Simulation summary

cubic perovskite monostrontium ruthenate; GGA-PBE; density of states N(E) averaged over approximately E<sub>F</sub> ± 0.2 eV: 0.481 states/eV per atom; near-E<sub>F</sub> spin polarization: 1.25 %; maximum local spin moment: 1.157 Bohr magnetons; vs measured: SrRuO3 (Pnma): ordered moment = 1.4 μB (for Ru, neutron powder diffraction)